orthorhombic PtCu<sub>2</sub>Al (space group Cmmm) | vdW-DF-cx (remark: doubtful: it includes the strain energy of another functional's geometry) | ΔH<sub>f</sub> -0.29 eV/atom
trigonal ordered Mg<sub>0.375</sub>Zn<sub>0.625</sub>S<sub>0.875</sub>Se<sub>0.125</sub> (space group P3m1) | PBE+D3 (remark: doubtful: it includes the strain energy of another functional's geometry) | ΔH<sub>f</sub> -1.08 eV/atom
triclinic Mg<sub>4</sub>ZrSnSi<sub>2</sub>N<sub>8</sub> (space group P1), constrained to the Mg<sub>4</sub>SnGeSi<sub>2</sub>N<sub>8</sub> lattice | PBE | calculated smallest direct gap 2.982 eV
WS2 (space group P63/mmc), -2.4% biaxial strain in the (0001) plane | PBE+D3(BJ) | cell volume per atom 16.7 Å^3/atom [measured: unstrained WS2 (P63/mmc): volume 17.68 Å³/atom (diffraction)]
trigonal Sn<sub>2</sub>CGe (space group P3m1) | LDA+SOC | mean density of states in a window of roughly ±0.2 eV centred on E<sub>F</sub> 0.234 states/eV per atom
CaCuCl<sub>4</sub>, ultrathin sheet | PBE+D3(BJ) | net magnetic moment μ 0.17 μB/atom
trigonal ordered Mg<sub>0.5</sub>Zn<sub>0.5</sub>Se (space group P3m1), P3m1-ordered, unlike-pair fraction 12% | LDA | energy measured from that of the P3m1 ordering with an unlike-pair fraction of 38% -4.057 meV/atom
InBi (space group P4/nmm) | PBE+D3(BJ) | cell volume per atom 29.5 Å^3/atom [measured: volume 29.88 Å³/atom (diffraction)]